At the r2SCANh level, covellite CuS (No. 194) (remark: the same as without the splitting, since it is a metal in r²SCANh) shows a highest phonon at Γ with LO-TO splitting of 485 cm⁻¹.
According to vdW-DF3-opt2, rock salt GdN has a lattice constant a of 4.955 Å. Experiment gives GdN (Fm-3m) a = 4.98 Å.
According to B3LYP, CdSiP₂ chalcopyrite has an elastic constant C33 of 105 GPa, an elastic constant C44 of 58.6 GPa and an elastic constant C66 of 54.7 GPa.
At the vdW-DF2 level, alpha-FeP4 (P21/c) shows an energy of formation of -0.22 eV per atom.